Q: What does DFT (r2SCAN) give for Sc₃Ni₂CuGa₃ [P-62m, hexagonal]?
A: The bulk modulus is 116 GPa.

Q: What does DFT (r2SCAN) give for CePtAl₄Si₂ [P4/mmm, tetragonal]?
A: The volume is 18 Å³ per atom.

Task: estimate the DFT (r2SCAN) result for NaNiGe [I-42m, tetragonal].
Answer: volume 17 Å³ per atom

Task: estimate the DFT (r2SCAN) result for BiAl2AsO6 [R3].
Answer: net magnetic moment 0.0 μB per atom

Q: What does r²SCANh give for Ba2MnO3 [C2221]?
A: The net magnetic moment is 0.0 μB per atom.

Experiment gives InSe (rhombohedral, R3m) a smallest direct gap of 1.35 eV.
Task: estimate the hybrid DFT (HSE06) result for InSe [Pnnm, orthorhombic].
Answer: calculated least direct gap 2.01 eV

Task: estimate the DFT (r2SCAN) result for SrAgTeF [P4/nmm, tetragonal] (gap: G0W0, wavelength: 450, thickness: 500).
Answer: calculated Kane energy of the transition across the least direct gap 3.51 eV

Task: estimate the DFT (r2SCAN) result for Mn₇Al₂ [P4₂/mnm, tetragonal].
Answer: formation energy -0.1 eV per atom

Measurements on La2MoO6 (I-42m) find a volume of 14.85 Å³/atom (diffraction).
Task: estimate the DFT-PBE result for La₂MoO₆ [Fm-3m, cubic].
Answer: volume 13 Å³ per atom

Q: What does DFT (r2SCAN) give for UWO₆ [R-3, rhombohedral]?
A: The net magnetic moment is 0.0 μB per atom.

Q: What does r²SCAN+rVV10 give for CeBi₂O₄Se [P4/mmm, tetragonal]?
A: The net magnetic moment is 0.0 μB per atom.

Measurements on Ni2B (I4/mcm) find a density of 8.03 g/cm³ (X-ray).
Task: estimate the DFT (r2SCAN) result for Ni₂B [C2/m, monoclinic] (without spin polarization).
Answer: density 8.12 g/cm³, cohesive energy 5.44 eV/atom and states at Fermi level 0.43 per eV per atom